Computed values

ordered BiSbS₁.₅Te₁.₅ [Cm]
functional: PBE+D3(BJ)
a: 20.00 Å
b-axis lattice constant: 4.156 Å
unit-cell parameter c: 7.086 Å
ρ: 6.537 g/cm³
average nearest-neighbor distance: 2.777 Å
β angle of the conventional unit cell: 100.3 degrees

chromium thiophosphate (CrPS₄) [C2/m]
functional: r2SCAN+rVV10
average volume per atom: 20 Å3/atom
experiment: CrPS4 (C2): volume = 20.16 Å³/atom (diffraction)

ordered Sn₀.₅Ge₀.₂₅Si₀.₂₅ [Pmm2]
functional: optB88-vdW
remark: doubtful
N(E) within ~0.2 eV of E_F: 0.072 states/eV per atom

calcium carbonate (CaCO₃) [R3̄c], at a pressure of 5 GPa
functional: MACE-MPA-0 (machine-learned potential)
average volume per atom: 12 Å3/atom
experiment: CaCO3 (R-3c) at ambient pressure: volume = 12.25 Å³/atom (diffraction)

LiBaP [P6̄m2], at the lattice parameters of LiBaAs
functional: PET-MAD-S 1.6 (machine-learned potential)
lowest optical-branch frequency at the BZ center (negative for an imaginary mode): 94.47 1/cm

GaB₅N₆ [P6̄2m]
functional: revTPSS
harmonic mean of the directional hole effective masses: 0.907 m_e

Eu₂MoB₂ [Pnma]
functional: PBE+U
calculated gap between occupied and unoccupied bands at the sampled k-points (may overestimate the band gap, reported as 0 below 0.1 eV): 0.00 eV

Ge₆SSe₂Te₃ [C2], +0.5% isotropic strain within the (001) plane
functional: HSE06@PBE
calculated direct band gap: 0.605 eV

Mg3S2Se [P-3m1], +2% biaxial strain in the (11-20) plane
functional: GLLB-SC
calculated direct band gap: 4.747 eV

ordered Hf₀.₂₅Ti₀.₇₅O₂ [C2/m]
functional: GGA-PBEsol
average volume per atom: 11 Å3/atom

ordered PtS₀.₅Se₁.₅ [Pm], Pm chemical order, 42% hetero-pairs
functional: r2SCAN+D3(BJ)
ρ: 8.904 g/cm³
average nearest-neighbor distance: 2.455 Å

CoAl₃ [P4/mmm], +1.6% isotropic strain within the (001) plane
functional: GGA-PBEsol
average volume per atom: 14 Å3/atom

Mg2HfZrSi2 [P-3m1]
functional: SevenNet-l3i5 (machine-learned potential)
lowest optical-branch frequency at the BZ center (negative for an imaginary mode): 71.58 1/cm

ThIr2 [Fd-3m]
functional: AM05
ΔH_f: -0.8 eV/atom
experiment: formation enthalpy = -234 kJ/mol (high-temperature direct synthesis calorimetry)

AuHO [Aem2], -0.8% isotropic strain within the (100) plane
functional: CHGNet 0.3.0+D3(BJ) (machine-learned potential)
average volume per atom: 12 Å3/atom

ordered MoS₀.₅Se₁.₅, 2D sheet, uniaxial Δa/a_0 = +4%, with a the shortest lattice vector
functional: SevenNet-0 (machine-learned potential)
lowest optical-branch frequency at the BZ center (negative for an imaginary mode): 79.80 1/cm

NbVSiGe [Pmm2], at 10 GPa
functional: LAK
N(E) within ~0.2 eV of E_F: 0.384 states/eV per atom

Nb₄CrN₅ [R3̄m]
functional: PET-OMat-S (machine-learned potential)
ΔH_f: -0.8 eV/atom

BaY₂MnO₅ [I4/mcm]
functional: r²SCAN
largest single-site spin moment (m_max): 4.290 μ_B

VMoSSeTe₂ [P3m1], at a pressure of 1.5 GPa
functional: SCAN
magnetization M: 0.1 Bohr magnetons per atom

ordered CoGe₀.₂₅Si₀.₇₅ [R3]
functional: TPSS
calculated electronic band gap: 0.0 eV

Ba₂SrTi₃O₉ [Cm], (001) in-plane biaxial strain of +1%, no out-of-plane cell relaxation
functional: MACE-MPA-0+D3(BJ) (machine-learned potential)
strain energy per atom: 2.517 meV atom⁻¹
mean in-plane normal stress in the tension-positive convention: 3.043 GPa

NbMo [Cmmm]
functional: GGA-PBEsol
K_0: 232 GPa

orthorhombic zinc germanium nitride, -1.2% isotropic strain within the (010) plane
functional: GGA-PBE
harmonic mean of the directional hole effective masses: 0.473 m_e
strain energy per atom: 3.598 meV atom⁻¹
mean in-plane normal stress in the tension-positive convention: -4.046 GPa

CaAsO₃ [Fm3̄m]
functional: SCAN
remark: doubtful
harmonic mean of the directional hole effective masses: 0.522 m_e

Mg₂PtO₄ [Imma], -0.75% strain applied along the [001] axis
functional: DFT-LDA
first-shell O bond distance (max.): 2.088 Å
avg. transverse strain ε_T: 0.265 %

wurtzite MgO [P63mc]
functional: GW (G0W0 from PBE)
calculated electronic band gap: 5.7 eV
experiment: MgO (phase not stated): band gap = 7.8 eV (bulk value, approximate)

CuSn₃O₄ [P4mm]
functional: rev-vdW-DF2
N(E) within ~0.2 eV of E_F: 0.215 states/eV per atom

Pb₃GeSn₂ [Imm2], sheared by +4.5% between the [100] and [010] axes
functional: revTPSS
N(E) within ~0.2 eV of E_F: 0.250 states/eV per atom

Nb3C2 [P63/mmc]
functional: GGA-PBEsol
ΔH_f: -0.4 eV/atom

ilmenite-type sodium niobium oxide
functional: GLLB-SC
calculated electronic band gap: 6.7 eV
experiment: NaNbO3 (Pbcm): band gap = 3.28 eV (approximate)

ordered Sn₀.₅Ge₀.₅S [Cm]
functional: B3PW91
remark: doubtful: the step to a band edge, which was taken from another method's bands, may not hold here
calculated electronic band gap: 0.2 eV